Calculated properties

PBEsol+DMFT run on ScMnSn (Pnma) finished: largest persistent d-electron local moment in the paramagnet = 3.195 Bohr magnetons, largest unscreened (instantaneous) d-shell local moment = 3.410 Bohr magnetons
HSE06 hybrid DFT run on CuCo2Ti3 (P4/mmm), shear strain of +2.25% between the [001] and [100] directions finished: mean density of states in a window of roughly ±0.2 eV centred on EF = 0.839 states/eV per atom, strain energy per atom = 5.531 meV/atom, shear stress = 1.133 GPa
rev-vdW-DF2 run on cadmium cyanamide (P2_1/c), cell parameters taken from HgCN2 finished: mean NN distance = 1.472 Å, mean distance between the cadmium site and the 2 closest atoms = 2.212 Å
MACE-MPA-0 (machine-learned potential) run on In2Cu9Ge (P4/mmm) finished: E_f = 0.02 eV per atom
r2SCAN meta-GGA run on Ga2Cu4TiSc (P4/mmm) finished: mean density of states in a window of roughly ±0.2 eV centred on EF = 0.464 states/eV per atom, spin polarisation near the Fermi level = 27.63 %, largest atomic spin magnetic moment = 0.699 Bohr magnetons
HSE06 hybrid DFT run on TiPbAs2O8 (C2/m) finished: a = 8.366 Å, b-axis lattice constant = 5.466 Å, c lattice constant = 7.500 Å, crystal density = 5.163 g/cc, mean NN distance = 1.773 Å, β angle of the conventional unit cell = 92.17 deg
PBEsol+DMFT run on Ir3Co3Sc2B4 (P6/mmm), shear strain of +2.25% between the [1-100] and [0001] directions finished: largest persistent d-electron local moment in the paramagnet = 0.265 Bohr magnetons, largest unscreened (instantaneous) d-shell local moment = 1.426 Bohr magnetons, quasiparticle mass enhancement 1/Z = 1.314
LAK run on K2ZnH4 (I4/mmm) finished: calculated smallest direct gap = 3.307 eV
PBEsol+D3(BJ) run on Li4Sr4As3P (Pm), at 2 GPa finished: hole effective mass (harmonic mean over directions) = 0.299 m₀
HSE06 hybrid DFT run on Al2Ga2BAs5 (R3m), uniaxial strain ε = -3.6% along [0001] finished: calculated Eg = 0.86 eV
HSE06 hybrid DFT run on SrTiO3 (R-3c) finished: E_f = -3.28 eV per atom; vs observed: SrTiO3 (Pm-3m): formation enthalpy = -1672.4 kJ/mol (298 K)
PET-MAD-S 1.6+D3(BJ) (machine-learned potential) run on BeNaKGeF6 (R3) (remark: without LO-TO splitting) finished: highest phonon wavenumber at q = 0 (without LO–TO splitting) = 1048 cm-1
MACE-MPA-0 (machine-learned potential) run on PdMnP (P4/nmm) (remark: without LO-TO splitting) finished: highest phonon wavenumber at q = 0 (without LO–TO splitting) = 373 cm-1
HSE06 hybrid DFT run on TlIBr6 (P-1) finished: calculated smallest direct gap = 2.693 eV
r2SCAN+rVV10 run on Ti5S2Se8 (C2/m) finished: crystal density = 4.786 g/cc, mean NN distance = 2.497 Å, a = 13.60 Å, b-axis lattice constant = 3.514 Å, c lattice constant = 13.58 Å, β angle of the conventional unit cell = 90.50 deg
HSE06 hybrid DFT run on ZnCu2W (P4/mmm) finished: calculated Eg = 0.00 eV
vdW-DF3-opt2 run on Hf3TaSiGe (C2) finished: calculated Eg = 0.00 eV
r2SCAN+D3(BJ) run on C6H8Cl6Cu2N4 (P-1), -2.4% equibiaxial strain in (001) (remark: not the ground state) finished: volume = 12.4 Å³/atom; vs observed: unstrained C6H8Cl6Cu2N4 (P-1): volume = 13.16 Å³/atom (293 K, diffraction)
DFT (PBEsol) run on Pd12Mn3Zr (P4/mmm) finished: magnetic moment = 0.83 Bohr magnetons per atom
PET-OMat-S (machine-learned potential) run on NiPd2Co3 (Imma) (remark: doubtful: it relaxed to a cell whose proportions differ from the given one's by over 8%) finished: volume = 12.5 Å³/atom
DFT (PBEsol) run on CuLaSTe (R-3m) finished: hole effective mass (harmonic mean over directions) = 0.474 m₀
SevenNet-0 (machine-learned potential) run on Sn2GeC (I-42d) finished: bulk elastic modulus = 77 GPa
DFT (PBEsol) run on CuNa5O2Te (P4/mmm) finished: volume = 20.5 Å³/atom
HSE06 hybrid DFT run on CoRhSr2Si2 (P-4m2) finished: mean density of states in a window of roughly ±0.2 eV centred on EF = 0.357 states/eV per atom